First-principles data

formula; symmetry; system; observed; method; remark; result
ordered Ge0.5Sn2.5N4; No. 6; -; -; HSE06; -; computed electronic band gap 1.32 eV
CLi4O6Ti; No. 5; -; -; MACE-MPA-0 (machine-learned potential); without LO-TO splitting; top zone-centre optical mode 1404 cm⁻¹
CuNaO; No. 139; -1% biaxial strain in the (001) plane; unstrained CuNaO (I4/mmm): a = 8.87, c = 4.67 Å (diffraction); PBEsol; -; "lattice constant a 8.661 angstrom; unit-cell edge length c 4.716 angstrom; ρ_calc 3.850 g/cm3; mean nearest-neighbour (NN) spacing 1.989 angstrom; minimum first-shell distance around Na 2.329 angstrom; longest Na–X distance (X = first-shell neighbor) 2.369 angstrom"
FHfN; No. 216; -; -; PBEsol; -; "modulus of rigidity (Hill average) 90.90 GPa; isotropic Young's modulus in the Voigt–Reuss–Hill (VRH) scheme 241.1 GPa; elastic constant C11 480.8 GPa; elastic constant C12 105.8 GPa; elastic constant C44 53.37 GPa"
AgAs3Cu4S4; No. 6; -; -; PET-OMAD-S (machine-learned potential); -; bulk modulus B0 68 GPa
AlGeO8SiTa; No. 119; +1% biaxial strain in the (001) plane, other dimensions held; -; HSE06@PBE; -; computed minimum direct band gap 5.813 eV
Cd2SeTe; R-3m; -; -; PBEsol+D3; -; computed electronic band gap 0.00 eV
Ba2MnO6V; No. 25; -; -; PBEsol; -; net magnetic moment μ 0.35 Bohr magnetons per atom
RbBe2BO3F2; R32; -; -; GLLB-SC; -; mh* (harmonic average over directions) 2.087 mₑ
alpha-Si3N4; P31c; +0.8% biaxial strain in the (0001) plane; unstrained Si3N4 (P31c): optical gap = 5.6 eV (powder, diffuse reflectance edge); LDA; -; computed electronic band gap 4.40 eV
cubic Laves phase CaPt2; -; -; -; WC; -; DOS near EF (about ±0.2 eV) 0.711 states/eV per atom
ZrPtAs2Cl2; P2/m; -; -; PBE+D3(BJ); doubtful; DOS near EF (about ±0.2 eV) 0.421 states/eV per atom
HfZr3N4; P-3m1; P-3m1 order with 25% unlike pairs; -; r²SCAN; -; formation energy -1.95 eV/atom
MgO6V2; No. 12; -0.8% uniaxial strain along [100]; -; PBEsol; -; "longest Mg–X distance (X = first-shell neighbor) 2.187 angstrom; strain averaged over the two transverse directions 0.026 %"
AlGaN2O8; No. 5; +1.6% biaxial strain in the (001) plane; -; GW (G0W0 from PBE); -; computed electronic band gap 6.94 eV
KLuS2; No. 166; -3% biaxial strain in the (10-10) plane; -; PBEsol+D3(BJ); -; "strain energy per atom 15.46 meV atom⁻¹; mean in-plane stress σ∥ (positive = tensile) -3.783 GPa"
Br2GeLa2; No. 166; -; -; MACE-MPA-0+D3(BJ) (machine-learned potential); -; lowest zone-centre optic mode frequency (negative when imaginary) 57.64 cm⁻¹
ordered GeS0.5Se1.5; No. 5; -; -; PET-OMat-S (machine-learned potential); -; average volume per atom 28.9 Å³ per atom
Ta2VC3; Immm; +1.2% biaxial strain in the (100) plane; -; PBEsol; -; "DOS near EF (about ±0.2 eV) 0.435 states/eV per atom; strain energy per atom 5.734 meV atom⁻¹; mean in-plane stress σ∥ (positive = tensile) 7.930 GPa"
HfN8PbSi4; No. 6; -; -; GFN1-xTB (tight binding); doubtful; mh* (harmonic average over directions) 1.881 mₑ
Cr2AlB2; Cmmm; +1% biaxial strain in the (100) plane, other dimensions held; -; PBEsol; -; "DOS near EF (about ±0.2 eV) 0.495 states/eV per atom; strain energy per atom 3.203 meV atom⁻¹; mean in-plane stress σ∥ (positive = tensile) 5.519 GPa"
O5TiW; No. 38; +2.4% biaxial strain in the (001) plane; -; PBEsol; -; average volume per atom 13.4 Å³ per atom
I-AuBr; No. 141; +2% biaxial strain in the (110) plane; -; GW (G0W0 from PBE); -; computed minimum direct band gap 2.494 eV
Ga2Ta; No. 191; -; -; LDA; -; average volume per atom 15.4 Å³ per atom
Al4Te2SeS; P3m1; -1.5% biaxial strain in the (0001) plane; -; PBE+D3; -; average volume per atom 26.8 Å³ per atom
Ta2NbCN2; Pm; +2.25% uniaxial strain along [010], other dimensions held; -; PBEsol; -; DOS near EF (about ±0.2 eV) 0.224 states/eV per atom
PbNb2O6; R3; +1.5% biaxial strain in the (0001) plane; unstrained PbNb2O6 (R3m): volume = 13.62 Å³/atom (diffraction); PBEsol; -; average volume per atom 13.9 Å³ per atom
ordered MgS0.5Se0.5; No. 115; -; -; LDA; -; average volume per atom 24.1 Å³ per atom
B2LiZn; No. 187; -; -; SevenNet-l3i5 (machine-learned potential); -; lowest zone-centre optic mode frequency (negative when imaginary) -166.7 cm⁻¹
Al2GaP3; No. 8; -; -; PBE; -; average volume per atom 20.9 Å³ per atom
HfRuMoN3; I4mm; -; -; PBEsol; -; "ρ_calc 10.87 g/cm3; mean nearest-neighbour (NN) spacing 2.029 angstrom; lattice constant a 3.124 angstrom; unit-cell edge length c 13.08 angstrom; ⟨dNN⟩ (Ru site, 6-fold coordination) 2.215 angstrom"
Si3CGe2; P3m1; -; -; r²SCAN; -; DOS near EF (about ±0.2 eV) 0.104 states/eV per atom